Simulation summary

According to WC, Na4Ag2SbBi (Amm2, orthorhombic) (remark: doubtful: it includes the strain energy of another functional's geometry) has an energy of formation of -0.3 eV per atom.

At the DFT-PBEsol level, the (110) face of Hf2FePtSb2 (hafnium iron platinum antimonide) (I-42d, tetragonal) (10.9 Å film) shows a surface energy of 1.8 J/m².

According to DFT (LDA), the Co-Pt-Ni-Cu compound CoPt4Ni2Cu (P4mm, tetragonal) (remark: doubtful: it includes the strain energy of another functional's geometry) has an energy of formation of -0.1 eV per atom.

According to r2SCAN+D4, Ca3Al2O6 (I4/mmm) has a volume of 11 Å³ per atom. In the lab, Ca3Al2O6 (Pm-3m) shows a volume of 13.43 Å³/atom (diffraction).

At the HSE06+BSE level, a 2D sheet of ZnSnSSe (P3m1, trigonal) (1 layer) shows a binding energy of the lowest direct exciton of 0.601 eV and an energy of the lowest bright exciton of 2.081 eV.

At the r2SCAN+SOC level, the (101) face of Ta-Cu compound TaCu5 (P4/mmm, tetragonal) (10.5 Å film) shows a density of states within about 0.2 eV of the Fermi level of 0.443 states/eV per atom.

According to DFT-HSE06, V2MnBaLi2O8 (P-3, trigonal) has a computed widest gap near the Fermi level of 3.855 eV, a computed gap between filled and empty levels of 3.855 eV and a largest spin moment on one atom of 4.437 μB.

At the DD-r2SCANH+SOC level, a neutral O vacancy (next to 3 Mg and 1 Sn) in Mg3ZnSn2O8 (Imm2) (28-atom cell) shows a computed widest gap near the Fermi level of 3.685 eV and a computed gap between filled and empty levels of 3.685 eV.

According to M06-SX, ordered Al0.25In0.75N (Amm2, orthorhombic) has a computed band gap of 1.6 eV.

At the DFT-HSE06 level, the ZnAcAsO (101) surface (P4/nmm, tetragonal) (11.3 Å film) shows a mean distance to the nearest neighbour of 2.443 Å, a distance between the film's outermost nuclei of 10.33 Å and a shortest distance between two atoms of 2.292 Å.

At the DFT-r2SCAN level, the (101) face of Ti-Pd-Zn compound TiPd3Zn2 (P4/mmm, tetragonal) (11.0 Å film) shows a net moment of 0.2 μB per atom.

At the DFT-HSE06 level, the (010) face of Y2CrMnO6 (yttrium chromium manganese oxide) (P21/c, monoclinic) (8.5 Å film) (remark: not the ground state) shows an ionization potential of 5.9 eV.